Calculated properties

TaON (I41md) | DFT (r2SCAN) | volume: 13.1 Å³/atom; vs experiment: TaON (P21/c): volume = 10.76 Å³/atom (diffraction)
rhombohedral Hf₉Pb₄C₆ (R-3m, rhombohedral) | r2SCAN+rVV10 | volume: 16.8 Å³/atom
tetragonal Nb₄ZnGe₃ (I4/mcm, tetragonal) | DFT (r2SCAN) | volume: 16.2 Å³/atom
O3-NaScO2 (R-3m) | DFT (r2SCAN) | volume: 11.6 Å³/atom; vs experiment: volume = 11.77 Å³/atom (diffraction)
hexagonal ZnTe (P6₃mc, hexagonal) | HSE06+D3 | volume: 27.6 Å³/atom; vs experiment: volume = 27.59 Å³/atom (diffraction)
AcThB2C2 (P2/m) | DFT (r2SCAN) | volume: 16.8 Å³/atom
TiRe4OsN2 (P-6m2) | DFT (PBEsol) | volume: 12.0 Å³/atom
cubic ZrN | r2SCAN+rVV10 | volume: 12.0 Å³/atom; vs experiment: volume = 11.99 Å³/atom (diffraction)
orthorhombic LaBi₂ (Pnnm, orthorhombic), spin polarisation off | DFT (r2SCAN) | volume: 32.7 Å³/atom
monoclinic LiSi₂As₃ (Cc, monoclinic) | DFT (r2SCAN) | volume: 21.4 Å³/atom
Lu2Ni2I (P63/mmc) | DFT (r2SCAN) | volume: 22.2 Å³/atom
monoclinic U₂SiSb (C2/m, monoclinic) | DFT (r2SCAN) | volume: 26.6 Å³/atom
tetragonal GdNi₂Ge₂ (I4/mmm, tetragonal) | DFT (r2SCAN) | volume: 16.1 Å³/atom
cubic Ba₂AcPb (Fm-3m, cubic) | r2SCAN+rVV10 | volume: 42.3 Å³/atom
orthorhombic NaLaSiSe₄ (P2₁2₁2₁, orthorhombic) | r2SCAN+rVV10 | volume: 28.0 Å³/atom
GeSe (R-3m) | r2SCAN+D4 | volume: 24.0 Å³/atom; vs experiment: GeSe (Pnma): volume = 22.57 Å³/atom (diffraction)
hexagonal CaZnSi (P6₃/mmc, hexagonal) | DFT (r2SCAN) | volume: 21.1 Å³/atom
rhombohedral Ti₃B₆H (R3, rhombohedral) | DFT (r2SCAN) | volume: 7.9 Å³/atom
rhombohedral PbGe(BO₃)₂ (R-3, rhombohedral) | DFT (PBEsol) | volume: 11.0 Å³/atom
tetragonal YCo₂B₂ (I4/mmm, tetragonal) | DFT (r2SCAN) | volume: 11.8 Å³/atom; vs experiment: volume = 11.84 Å³/atom (diffraction)
monoclinic RaPdTl (C2/m, monoclinic) | DFT (r2SCAN) | volume: 30.7 Å³/atom
Sc6F11 (R-3m) | r2SCAN+rVV10 | volume: 29.8 Å³/atom
layered perovskite Na₂La₂Ti₃O₁₀ | DFT (r2SCAN) | volume: 12.4 Å³/atom; vs experiment: volume = 12.36 Å³/atom (diffraction)
CuAlTe2 (P-4m2) | r2SCAN+D4 | volume: 26.6 Å³/atom
Rb2Na2In2O3 (P-1) | optB86b-vdW | volume: 22.9 Å³/atom
trigonal ThTe₂ (P-3m1, trigonal) | DFT (PBEsol) | volume: 38.7 Å³/atom
hexagonal NiSb | r2SCAN+rVV10 | volume: 16.9 Å³/atom; vs experiment: volume = 17.28 Å³/atom (diffraction)
rhombohedral CsLuS₂ (R-3m, rhombohedral) | r2SCAN+rVV10 | volume: 27.3 Å³/atom
trigonal Cu₂ZrGeS₄ (P3m1, trigonal) | DFT (PBE) | volume: 18.9 Å³/atom
Ta7Mo2Tl (P4/nmm) | r2SCAN+rVV10 | volume: 18.2 Å³/atom
orthorhombic Na₂S (Pnma, orthorhombic) | DFT (r2SCAN) | volume: 21.1 Å³/atom; vs experiment: Na2S (Fm-3m): volume = 23.39 Å³/atom (diffraction)
tetragonal Li₈Pd₅H₆ (I4/mmm, tetragonal) | DFT (r2SCAN) | volume: 10.3 Å³/atom